First-principles data

Au3Bi3In2Sn in P3m1 (+1% biaxial strain in the (0001) plane) was studied in PET-OMAD-S (machine-learned potential), where its elastic strain energy equals 0.572 meV/atom and its average in-plane stress (tensile positive) equals 0.337 GPa. Within DFT (PBE), LiGaO2 in Fd-3m is found to have a calculated VBM–CBM gap of 4.1 eV. Experimentally, LiGaO2 (Pna21) has a band gap of 5.2 eV. HfZrO4 in I41/a (+4.5% shear strain between [110] and [001]) was studied in DFT (PBE), where its calculated VBM–CBM gap equals 4.3 eV. Within DFT (PBE), a two-dimensional structure of Sb2Te3 is found to have a calculated VBM–CBM gap of 0.7 eV. PdCoOS in R3m (-1.2% uniaxial strain along [0001]) was studied in DFT (PBEsol), where its unit cell dimension a equals 3.033 Å, its cell length c equals 18.84 Å, its D_calc equals 7.084 g/cc, its mean nearest-neighbour (NN) spacing equals 2.007 Å, its minimum first-shell distance around O equals 1.966 Å and its maximum first-shell bond length around oxygen equals 1.999 Å. Ga6Al2TeSe7 in P3m1 (at 8 GPa) was studied in r²SCAN+D3(BJ), where its unit cell dimension a equals 3.652 Å, its cell length c equals 30.01 Å, its D_calc equals 5.523 g/cc, its mean nearest-neighbour (NN) spacing equals 2.397 Å, its minimum first-shell distance around Se equals 2.386 Å and its maximum first-shell bond length around selenium equals 2.414 Å. Within DFT (PBEsol), ZrWHf2N4 in P-3m1 (on the lattice of ZrWMo2N4) is found to have a mean nearest-neighbour (NN) spacing of 2.178 Å and an average nearest-neighbor distance at the 6-coordinate Hf site of 2.203 Å. Within r2SCAN meta-GGA, TaVO5 in P2/m is found to have a volume per atom of 13 Å³ per atom. Experimentally, TaVO5 (Pnma) has a volume of 16.19 Å³/atom (diffraction).